[PBEsol] InTe, sheet, on the lattice of InSe: electron affinity χ = 3.52 eV
[LDA] SnGe3O8 (space group Pmmm): hole effective mass m_h* harmonically averaged over directions = 1.492 m0
[PBE] AlN (space group P63/mmc, hexagonal), under uniaxial strain of +0.75% in the [11-20] direction: volume = 8.7 Å^3/atom; vs measured: unstrained AlN (P63mc): volume 10.43 Å³/atom (diffraction)
[HSE06@PBE] ZrZnK2S4 (space group F-43m, cubic): calculated bandgap energy = 2.52 eV
[r²SCAN] Cr5W3 (space group Cmm2, orthorhombic): ΔE_f = 0.31 eV atom⁻¹
[PBEsol] CuH (space group P63mc, hexagonal), +2% (10-10) biaxial strain: unit-cell parameter c = 4.589 Å, density = 6.769 g/cm^3, average nearest-neighbour interatomic distance = 1.716 Å, shortest H–X distance (X in the first shell) = 1.716 Å, largest H–ligand distance in the first coordination shell = 1.735 Å, strain component in the direction normal to (10-10) = -2.321 %; vs measured: unstrained CuH (wurtzite (B4), P63mc): density 6.38 g/cm³; unstrained CuH (wurtzite, P63mc): a = 2.893, c = 4.614 Å
[r²SCAN] Mo3NbN4 (space group P2/m, monoclinic), under uniaxial strain of -0.5% in the [001] direction: largest N–ligand distance in the first coordination shell = 2.198 Å, average lateral strain = 0.135 %
[PBEsol] CoAl3N (space group R3m, rhombohedral): net magnetization = 0.11 Bohr magnetons per atom
[PBEsol] Ge2Al2S5, 2D sheet: ΔE_f = -0.69 eV atom⁻¹
[PBE] fct PtFe, -1.6% (001) biaxial strain: net magnetization = 1.60 Bohr magnetons per atom; vs measured: unstrained PtFe (P4/mmm): net moment 1.7 μB/atom
[PBE+D3(BJ)] Sn3ZnO4 (space group P4mm): unit-cell edge length a = 5.432 Å, unit-cell parameter c = 4.660 Å, density = 5.864 g/cm^3, average nearest-neighbour interatomic distance = 2.101 Å
[PBE] PdSrF4 (space group I4/mcm, tetragonal), fixed BaPdF4 cell: average nearest-neighbour interatomic distance = 2.148 Å, ⟨d_NN⟩ (Sr site, 8-fold coordination) = 2.692 Å
[PBEsol] Cd2STe (space group P3m1, trigonal), (0001) biaxial strain, ε_∥ = +3%, ε_⊥ = 0: softest optical mode frequency at q = 0 (negative if unstable) = 35.63 1/cm
[r²SCAN] Co3Ca5Ge4O16 (space group P-1, triclinic): net magnetization = 0.32 Bohr magnetons per atom
[r²SCAN] Si5Ge3 (space group P-43m), -2.25% uniaxial strain along [110]: volume = 20.8 Å^3/atom
[PET-OMAD-S (machine-learned potential)] hcp Rb (space group P63/mmc, hexagonal) (remark: without LO-TO splitting): ω_max(Γ) = 56 1/cm